Calculated properties

Zr2Si3C2Ge3 [Imm2] / DFT-PBE / DOS within ~0.2 eV of E_F: 0.391 states/eV per atom
WTa3S3Se5 [Pm] / r2SCAN+rVV10 / calculated bandgap: 0.00 eV
ordered CsGeCl1.5Br1.5 [Cm] / DFT-PBE / ΔH_f: -1.32 eV per atom
SbNbCl4I4 [Cmmm] / MACE-MPA-0 (machine-learned potential) (remark: doubtful: it includes the strain energy of another functional's geometry) / relative energy vs. Imm2 ordering: 5.927 meV atom⁻¹
ordered Mg0.5Zn0.5O [Pmc21], uniaxially strained by +0.8% along [100] / DFT-r2SCAN (remark: doubtful) / directional harmonic mean hole mass ⟨1/m_h*⟩⁻¹: 1.158 m0
SbFeO2F2 [C2/c], biaxial ε_∥ = +1%, (100) plane / DFT-PBEsol / cell volume per atom: 13.4 Å3/atom [measured: unstrained SbFeO2F2 (C2/c): volume = 13.15 Å³/atom (293 K, diffraction)]
ScGaTe3 [P3m1], constrained to the ScInTe3 lattice / PBE+D3(BJ) (remark: doubtful: the gap is so narrow that the bands may be crossed or inverted) / calculated lowest direct band-gap energy E_dir: 0.243 eV
BaAg2TiSe4 [I222], biaxial ε_∥ = -3%, (010) plane / DFT-r2SCAN / calculated lowest direct band-gap energy E_dir: 0.277 eV